{"compound": "TaVC2", "space_group": "P-6m2", "system": "on the lattice of TaNbC2", "method": "PBE", "N(E) within ~0.2 eV of EF [states/eV per atom]": 0.692, "mean Fermi speed [10⁵ m/s]": 2.743, "spin polarization P close to the Fermi level [%]": 6.83, "largest local spin magnetic moment μ_spin [μB]": 1.063}
{"compound": "D022 NbPd3", "system": "under +2.4% shear between [001] and [110]", "method": "PBEsol", "N(E) within ~0.2 eV of EF [states/eV per atom]": 0.464, "mean Fermi speed [10⁵ m/s]": 4.588, "ΔE vs. the undeformed cell [meV/atom]": 3.300, "shear stress [GPa]": 2.952}
{"compound": "In", "space_group": "I4/mmm", "system": "+1% biaxial strain in the (110) plane", "method": "r2SCAN", "N(E) within ~0.2 eV of EF [states/eV per atom]": 0.405, "mean Fermi speed [10⁵ m/s]": 16.18, "direction-averaged ωp [eV]": 10.73, "ρ × λ (directional average) [10⁻¹⁶ Ω m²]": 7.281, "average in-plane normal stress (+ tensile, − compressive) [GPa]": -0.289, "experiment": "unstrained In (I4/mmm): plasma energy 10.9 eV (unrestricted Drude plus two-Lorentz fit)"}
{"compound": "α-titanium", "space_group": "P63/mmc", "system": "biaxial ε∥ = -1.6%, (0001) plane", "method": "PBE", "N(E) within ~0.2 eV of EF [states/eV per atom]": 1.093, "mean Fermi speed [10⁵ m/s]": 2.521, "direction-averaged ωp [eV]": 3.742, "ωp (basal plane) [eV]": 3.639, "unscreened plasma frequency along c [eV]": 3.941, "ρ × λ (directional average) [10⁻¹⁶ Ω m²]": 11.94, "experiment": "unstrained Ti (P63/mmc): plasma energy 2.52 eV (Drude fit by eye to infrared optical constants)"}